Calculations on GeTiO4 (space group P-421m) (+1.6% biaxial strain in (001), no Poisson relaxation) with GGA-PBE yield an effective mass of electrons of 1.50 m_e.

Calculations on TiSiO4 (space group P2) (-3.6% uniaxial strain along [010]) with GGA-PBEsol yield an E(ε) − E(0) of 4.375 meV/atom and a uniaxial stress (tension positive) of -2.143 GPa.

With PET-MAD-S 1.6+D3(BJ) (machine-learned potential), we obtain for In5GaP2Sb4 (space group Cm) (+2% biaxial strain in (001), no Poisson relaxation) an E(ε) − E(0) of 9.153 meV/atom and a half-trace of the in-plane stress tensor (compression negative) of 2.297 GPa.

Calculations on Nb3VB4 (space group Pm) with PET-OMat-S (machine-learned potential) yield an E_form of -0.74 eV per atom.

Calculations on Au2Pb (space group Fd-3m) (+1.6% biaxial strain in the (001) plane) with MS2 yield a theoretical E_gap of 0.00 eV. In experiments on unstrained Au2Pb (Fd-3m), the band gap is 0 eV (a metal, no gap).

With SevenNet-l3i5 (machine-learned potential), we obtain for Cr2CN (space group P-6m2) (under uniaxial strain of -4.5% in the [0001] direction, other dimensions fixed) an E(ε) − E(0) of 38.37 meV/atom and a uniaxial stress (tension positive) of -29.78 GPa.

With r2SCAN meta-GGA, we obtain for TiHfNb3Ru5 (space group Pm) an E_form of -0.49 eV per atom.

Calculations on rorisite (CaFCl) with GGA-PBE yield a wavenumber of the lowest-lying optical phonon at the Brillouin zone centre (negative if imaginary) of 122.9 cm⁻¹, an average high-frequency dielectric constant of 3.020, a mean long-wavelength refractive index of 1.738 and a birefringence (ne − no) of -0.032. When CaFCl (P4/nmm) is measured, the refractive index is 1.668 (at 589 nm, in the basal plane).

Calculations on MgInB2C2 (space group Pmm2) with rSCAN yield a theoretical E_gap of 0.00 eV.

With HSE06 hybrid DFT, we obtain for InGa3N4 (space group P3m1) a theoretical E_gap of 1.71 eV. As measured, In0.25Ga0.75N (alloy, wurtzite, P63mc) has a band gap of 2.71 eV (film, spectroscopic ellipsometry).

Calculations on Ti2Sn2S5Te3 (space group Pm) with PBE+D3(BJ) yield a lattice constant a of 6.489 Å, a unit-cell parameter b of 3.623 Å, a lattice parameter c of 12.12 Å, a theoretical density of 5.107 g/cc, an average nearest-neighbor distance of 2.555 Å and a β (conventional cell) of 90.22 °.

With PET-OMAD-S (machine-learned potential), we obtain for TlCN2 (space group P63/mmc) a mean atomic volume of 16.5 Å³/atom.